SrCo6O11 (P6_3/mmc) | r²SCAN | V/N 9.3 Å³ per atom
Sr2Mn(PO4)(P2O7) (P21/c) | r²SCAN+U | V/N 12.7 Å³ per atom
erbium stannate (Fd-3m) | r²SCAN | V/N 12.5 Å³ per atom
LaSc3Te6 (P21/m) | HSE06 | V/N 30.1 Å³ per atom
Ag8Cd16PtAl7O32 (Cm) | r²SCAN | V/N 13.9 Å³ per atom
NdPS (Pnma) | r²SCAN+rVV10 | V/N 21.8 Å³ per atom
Sr2PtGe (Cmcm) | r²SCAN+rVV10 | V/N 24.9 Å³ per atom
Lu2ReIr3 (P63/mmc) | r²SCAN | V/N 17.4 Å³ per atom
titanium monosulphide (P6_3/mmc) | PBEsol | V/N 14.3 Å³ per atom; vs experiment: volume 15.18 Å³/atom (diffraction)
Mn9Co8ZnAl18 (C2/m) | r²SCAN | V/N 12.6 Å³ per atom
SrCu23O24 (P-1) | r²SCAN+U | V/N 10.8 Å³ per atom
Lu2CoAl3 (P6_3/mmc) | r²SCAN | V/N 17.7 Å³ per atom